With r2SCAN+rVV10, we obtain for monoclinic LiTlCdSe₃ (Cm) a rigidity modulus of 13 GPa and a tensile modulus of 35 GPa.
Calculations on cubic HfAl₂ (Fd-3m) with r2SCAN, from the Fermi surface yield a ⟨ħω_p⟩ of 2.23 eV.
With r2SCAN meta-GGA, we obtain for Zr8Nb7PdC16 (P-1) a total magnetic moment per atom of 0.00 Bohr magnetons per atom.
Calculations on tetragonal CaGa₂I₆ (P4₂/m) with r2SCAN+rVV10 yield an atomic volume of 42.7 Å³ per atom.
Calculations on gamma-BaAlF₅ with r2SCAN meta-GGA yield a volumetric mass density of 4.59 g cm⁻³, an energy above the convex hull of competing phases of 9 meV/atom and a cohesive energy of 5.49 eV atom⁻¹. As measured, BaAlF5 (α, orthorhombic, P212121) has a density of 4.53 g/cm³ (powder).
Calculations on the (102) tetragonal Ni₂AuAl surface (P4/mmm) (treated as non-magnetic) with r2SCAN meta-GGA yield an E_vac − EF of 4.97 eV.
Calculations on rhombohedral SrCu₂Ga (R-3m) with r2SCAN meta-GGA yield a total magnetic moment per atom of 0.00 Bohr magnetons per atom.
With r2SCAN, harmonic, we obtain for orthorhombic HfZrC (Imma) a lowest Γ-point optical phonon frequency (r2SCAN, negative if imaginary) of 126 cm^-1, a highest zone-centre mode frequency from r²SCAN, neglecting LO–TO splitting of 642 cm^-1, an ω_min at cell-doubling q-points (r2SCAN, negative if imaginary) of 63 cm^-1, a max. imag. phonon freq. (r2SCAN, listed as negative, 0 if none) of 0 cm^-1, a maximum phonon wavenumber at the r2SCAN level of 642 cm^-1 and a mean vibrational frequency from the r²SCAN functional of 295 cm^-1.
Calculations on C40 CrSi2 (P6222) with DFT-LDA yield a bulk modulus K of 220 GPa. When CrSi2 (P6222) is measured, the bulk modulus is 172 GPa (single crystal).
Calculations on the (10-12) hexagonal Ti₃SiN₂ surface (P6₃/mmc) with DFT (PBEsol) yield an E_vac − EF of 3.51 eV.
With r2SCAN meta-GGA, we obtain for Al2TeS2 (I41md) a total magnetic moment per atom of 0.00 Bohr magnetons per atom.
Calculations on monoclinic Ba₁₅CaO₄F₂₄ (Cm) with PBE0 yield a total magnetic moment per atom of 0.00 Bohr magnetons per atom.